Computed values

Calculations on AsNaSr (space group P6̄2m, #189) with DFT (r2SCAN) yield a volume of 27.1 Å³/atom. Measurements on it find a volume of 27.04 Å³/atom (diffraction).

With r2SCANh, we obtain for In₂O₆SnZn (space group Ibca, #73) a calculated band gap of 2.46 eV.

Calculations on AlO₆Sc₃ (space group R3̄, #148) with hybrid DFT (HSE06) yield a calculated band gap of 6.29 eV.

Calculations on ordered Mg₀.₁₂₅Cd₀.₈₇₅Te (space group F4̄3m, #216) with r2SCAN+rVV10 yield an energy of formation of -0.58 eV/atom.

Calculations on Sr5ZrTi4O15 (space group R-3m) with hybrid DFT (HSE06) yield a density of 5.20 g/cm³ and an energy above competing phases of 14 meV/atom.

With DFT-PBEsol, we obtain for Hf₂O₂Sb (space group I4/mmm, #139) a phonon-limited resistivity at 300 K of 27.9 μΩ cm.

Calculations on calcium oxide with DFT (r2SCAN) yield a net moment of 0.00 μB/atom.

With DFT (r2SCAN), we obtain for the La₂LuSe₃ (101̄3) surface (space group P3̄m1, #164) a surface energy of 0.72 J/m2.

Calculations on orthorhombic gadolinium scandate with hybrid DFT (HSE06) yield a calculated band gap of 6.20 eV.

Calculations on CaTe₄Zn₃ (space group I4̄2m, #121) with hybrid DFT (HSE06) yield a net moment of 0.00 μB/atom.

With DFT (r2SCAN), we obtain for C₅Nb₂Ta₄ (space group C2/m, #12) a plasma energy in r2SCAN of 3.84 eV, a resistivity at 300 K of a square wire 8 nm wide in r2SCAN of 45.3 μΩ cm, a phonon-limited resistivity at 77 K by Ziman's formula in r2SCAN of 3.92 μΩ cm, a Drude lifetime of the electrons at 300 K in r2SCAN of 9.7 fs, a rise of the phonon-limited resistivity with temperature at 300 K of 0.434 % per K and a ratio of the highest to the lowest resistivity by direction in r2SCAN of 1.50.

With DFT (r2SCAN), we obtain for Au₃Pr₂Sb (space group Pmm2, #25) an energy of formation of -0.90 eV/atom.

With hybrid DFT (HSE06), we obtain for spinel CuInS₄Sn (space group Imma, #74) a calculated least direct gap of 1.53 eV. Experiment gives CuInS4Sn (I-4) a band gap of 1.4 eV (nanostructure, UV-vis absorption).

Calculations on AlCdSbTe (space group R3m, #160) with hybrid DFT (HSE06) yield a calculated least direct gap of 1.75 eV.

Calculations on Sc6ReO12 (space group R-3) with r2SCANh yield a calculated least direct gap of 1.48 eV, a calculated band gap with spin-orbit coupling of 1.39 eV, a density of 5.04 g/cm³ and an energy above competing phases of 5 meV/atom.

With hybrid DFT (HSE06), we obtain for Lu2O2S (space group P-3m1) a calculated least direct gap of 4.24 eV. In experiments on it, the optical gap is 4.48 eV (at an unstated temperature, by diffuse reflectance, on a powder).